First-principles data

vdW-DF2 run on KAgSe (P4/nmm) finished: volume = 28.8 Å³/atom; vs measured: volume = 25.84 Å³/atom (diffraction)
v2-sregTM run on Ni3Ag5Au4In4 (P-43m) (remark: doubtful) finished: real part of the complex refractive index at 193 nm = 1.209, absorption index k at 193 nm = 1.586
r2SCAN run on La2SnO, (001) film, about 9 Å thick (on the ordered crystal's own axes) finished: electronic density of states near the Fermi level (within about 0.2 eV) = 0.229 states/eV per atom
PBEsol run on NbRuP (Pnma), (010) surface, 3.7 Å film finished: vacuum work function = 4.52 eV
TM run on C38-type manganese aluminum germanide, Cu dopant on a Mn site, 1 in 8 finished: electronic density of states near the Fermi level (within about 0.4 eV) = 0.384 states/eV per atom, spin polarisation in the vicinity of the Fermi level = 0.88 %, total spin moment ms of the cell = 14.2 μB, highest spin moment of any atom = 2.247 μB
SevenNet-0 (machine-learned potential) run on Mg4Cd6Se3STe6 (C2) finished: K0 = 38 GPa
HSE06 run on HfNi2Si2 (I4/mmm), Mo dopant on a Ni site, 1 in 10 finished: ΔE_sub = 1.96 eV
r²SCAN+D3(BJ) run on HfTaS2Se2 (P3m1), Te substituting for S (next to 3 Hf), 1 in 8 finished: a-axis lattice constant = 3.579 Å, length of lattice vector c = 12.36 Å, ⟨dNN⟩ (dopant site, 3-fold coordination) = 2.840 Å, per-atom volume change ΔV/V0 = 3.149 %
HSEsol run on LaIrZn (P-6m2), (11-20) surface, 6.5 Å film finished: vacuum work function = 3.44 eV
PET-OMat-S (machine-learned potential) run on Sc3CoIn (P63/mmc) finished: Voigt–Reuss–Hill shear modulus = 36.08 GPa, polycrystalline Young's modulus (Hill) = 91.64 GPa, c11 = 103.5 GPa, c12 = 44.11 GPa, c13 = 43.07 GPa, c33 = 133.5 GPa
r2SCAN run on V2W3C2N3 (P3m1), O dopant on a N site (next to 6 W), 1 in 12 finished: a-axis lattice constant = 2.850 Å, length of lattice vector c = 13.81 Å, ⟨dNN⟩ (dopant site, 6-fold coordination) = 2.220 Å, per-atom volume change ΔV/V0 = 0.280 %
HISS run on TaPt2Ni (F222) finished: calculated band gap Eg = 0.00 eV
HSE06 run on Pd2CuSn (P4/mmm), As substituting for Sn, 1 in 8 finished: ΔE_sub = 1.00 eV
rVV10 run on Hf2PtSe3Te3 (Cm), sheet, 2 layers finished: EA = 4.66 eV
HISS run on antiperovskite MgCo3C (Pm-3m), In dopant on a Mg site, 25% In (remark: doubtful: the cells may be in different spin or electronic states, so their differences needn't come from the stated change) finished: electronic density of states near the Fermi level (within about 0.4 eV) = 0.295 states/eV per atom, spin polarisation in the vicinity of the Fermi level = -59.69 %, total spin moment ms of the cell = 22.28 μB, highest spin moment of any atom = 1.900 μB
HSE03 run on Zr2Mo3Si4 (P21/c), neutral vacancy on the Si sublattice (next to 5 Mo, 1 Si and 3 Zr), 36-atom cell finished: electronic density of states near the Fermi level (within about 0.4 eV) = 0.474 states/eV per atom
TASK run on La2AsSb (P4/mmm), (110) surface, 9.4 Å film finished: EA = 3.10 eV
HSE06 run on aluminum niobate (AlNbO4) (C2/c), (110) facet, 8.6 Å film finished: calculated band gap Eg = 3.87 eV
LDA run on Ti2Si (P-62m), (10-10) facet, 17.7 Å film finished: electronic density of states near the Fermi level (within about 0.2 eV) = 0.860 states/eV per atom
PBEsol run on Hf5Si3 (P63/mcm), Sb dopant on a Si site, 1 in 12 finished: ΔE_sub = 0.94 eV
PBEsol+DMFT run on Co2NiCu2 (I4mm), (110) facet, 3.5 Å film finished: highest long-lived on-site d-electron moment in the paramagnetic (PM) phase = 1.584 μB, maximum equal-time d-shell moment = 1.830 μB, QP mass enhancement = 4.772
HISS run on Fe2Sb3 (R-3c), (10-11) surface, 5.2 Å film finished: calculated band gap Eg = 0.00 eV
PBEsol run on Pb4MgSe3S2 (P1) finished: volume = 26.0 Å³/atom
AM05 run on CsZn4P3 (P4/mmm), Se substituting for P (8-fold site), 1 in 12 (remark: doubtful) finished: ΔE_sub = 0.41 eV